Within r2SCAN meta-GGA, tetragonal NdMnAsO (P4/nmm) is found to have an average volume per atom of 18.5 Å³/atom.

Within r2SCAN meta-GGA, orthorhombic W3RuB2 (Fmm2) is found to have an average volume per atom of 11.9 Å³/atom.

Within r2SCAN meta-GGA, orthorhombic Bi2GeO5 (Cmc2_1) is found to have an average volume per atom of 14.7 Å³/atom. Experiment gives Bi2GeO5 (Cmc21) a volume of 14.46 Å³/atom (diffraction).

tetragonal Ti3Mo5C3 (P4/mmm) was studied in r2SCAN meta-GGA, where its average volume per atom equals 12.9 Å³/atom.

Within r2SCAN+rVV10, Sc5Ti6B10C6 (P3m1) is found to have an average volume per atom of 10.0 Å³/atom.

Within r2SCAN meta-GGA, L12 Cu3Al (Pm-3m) is found to have an average volume per atom of 12.1 Å³/atom.

orthorhombic Sc3P (Cmcm) was studied in r2SCAN meta-GGA, where its average volume per atom equals 20.5 Å³/atom.

orthorhombic DyNi4Si (Cmmm) was studied in r2SCAN meta-GGA, where its average volume per atom equals 13.2 Å³/atom.